At the HSE level, CdCaK₂Sb₂ (space group Pmc2₁) shows a theoretical band-gap energy of 1.0 eV.
At the r2SCAN+rVV10 level, CuSnOF7 (space group P-1) shows a theoretical band-gap energy of 0.1 eV.
According to HSE, KMn2S2 (space group I4/mmm) has a theoretical band-gap energy of 1.0 eV.
According to r²SCAN, MoRuScO₆ (space group Cmm2) has a theoretical band-gap energy of 0.0 eV.
According to HSE, Ba₂Sb₂Te₃ (space group R3̄m) (remark: without spin-orbit coupling) has a theoretical band-gap energy of 0.0 eV.
At the HSE level, CdBaO₂ (space group I4̄2d) shows a theoretical band-gap energy of 2.9 eV.
According to r2SCAN+rVV10, Ca₅P₃ (space group Cmcm) has a theoretical band-gap energy of 0.0 eV.
According to r2SCAN+U, TiFe₂BaO₆ (space group Cm) has a theoretical band-gap energy of 0.6 eV.
At the r2SCAN+rVV10 level, NbAl₂O₅ (space group P1̄) shows a theoretical band-gap energy of 0.6 eV.
According to HSE, CuMg4V2O10 (space group C2/m) has a theoretical band-gap energy of 0.5 eV.
At the r²SCAN level, MgBaNa₂I₆ (space group P2₁) shows a theoretical band-gap energy of 3.8 eV.
According to r2SCAN+rVV10, MoBiS₃ (space group P3) (spin-paired calculation) has a theoretical band-gap energy of 0.0 eV.
According to HSE, MnSrN₂ (space group P2₁) has a theoretical band-gap energy of 0.7 eV.
At the r2SCAN+rVV10 level, Mo₂RhTe₄ (space group P1) shows a theoretical band-gap energy of 0.0 eV.
According to HSE, LiFeSe2 (space group Cm) has a theoretical band-gap energy of 1.7 eV.
According to r2SCAN+rVV10, Sc₂PtS₄ (space group P1̄) has a theoretical band-gap energy of 0.5 eV.
According to HSE, HgSnS (space group P21/m) has a theoretical band-gap energy of 0.0 eV.
According to DD-r2SCANH with spin-orbit coupling, LiGeTe₂ (space group P1̄) has a theoretical band-gap energy of 1.1 eV.
According to r2SCAN+rVV10, Cu₂PdSb₂ (space group P2₁/m) has a theoretical band-gap energy of 0.0 eV.
According to r²SCAN, InYBa₃Sb₄ (space group P4̄3n) has a theoretical band-gap energy of 0.4 eV.
According to r²SCAN, BaSiBi (space group P1̄) has a theoretical band-gap energy of 0.0 eV.
In the lab, LaBiFe2O6 (orthorhombic perovskite, Pnma) shows a band gap of 2.17 eV (ceramic, UV-Vis-NIR diffuse reflectance). According to HSE, LaBiFe2O6 (space group R3) has a theoretical band-gap energy of 3.3 eV.
According to r²SCAN, Zr₂HfC (space group C2/m) (spin-paired calculation) has a theoretical band-gap energy of 0.0 eV.
At the r2SCAN+D4 level, HgBi₂Se₄ (space group R3̄m) shows a theoretical band-gap energy of 0.6 eV.
As measured, HfO2 (phase not stated) has a band gap of 5.8 eV (approximate). According to r²SCAN, Fe2P-type hafnium oxide (spin-paired calculation) has a theoretical band-gap energy of 2.7 eV.
According to HSE, VO (space group Pbcm) has a theoretical band-gap energy of 3.3 eV.
At the HSE level, Li₂GeIrO₆ (space group R3) shows a theoretical band-gap energy of 1.4 eV.
According to r2SCAN+U, NiAu2ZrO4 (space group Pm) has a theoretical band-gap energy of 0.0 eV.
At the HSE level, Cd₁₇Br₃₂ (space group R3̄) shows a theoretical band-gap energy of 0.7 eV.
At the r2SCAN+rVV10 level, BiAuO₅S (space group C2/c) shows a theoretical band-gap energy of 2.9 eV.
At the HSE level, ScZn₂LiS₄ (space group R3m) shows a theoretical band-gap energy of 2.5 eV.
At the r²SCAN level, SnCdBr₆ (space group R3̄) shows a theoretical band-gap energy of 1.4 eV.